Computed values

ordered Rb0.5K1.5NaSb (P3m1) | LC-ωPBE | calculated band gap 4.92 eV
SnPb4Se2Te3 (R3m), (0001)-plane biaxial strain: -4.5% | HSEsol+SOC | calculated band gap 0.00 eV
wurtzite BeO | PBEsol | calculated band gap 7.47 eV [experimental value: band gap = 10.6 eV (wurtzite)]
RbYS2 (P63/mmc) | GLLB-SC | calculated band gap 4.65 eV [experimental value: RbYS2 (R-3m): band gap = 4.04 eV (doped, band edge in photoluminescence excitation)]
hexagonal InNi3, ε_biax = +4.5% in the (11-20) plane, all other strains zero | HISS | calculated band gap 0.00 eV [experimental value: unstrained InNi3 (P63/mmc): band gap = 0 eV (a metal, no gap)]
PtW5 (Cmmm) | PBEsol | calculated band gap 0.00 eV
ordered In0.25Ga0.75P0.5As0.5 (R3m) | HSE06 | calculated band gap 0.99 eV
CsLi2BiBr6 (R-3), +1% biaxial strain in the (10-10) plane | HSE06 | calculated band gap 4.24 eV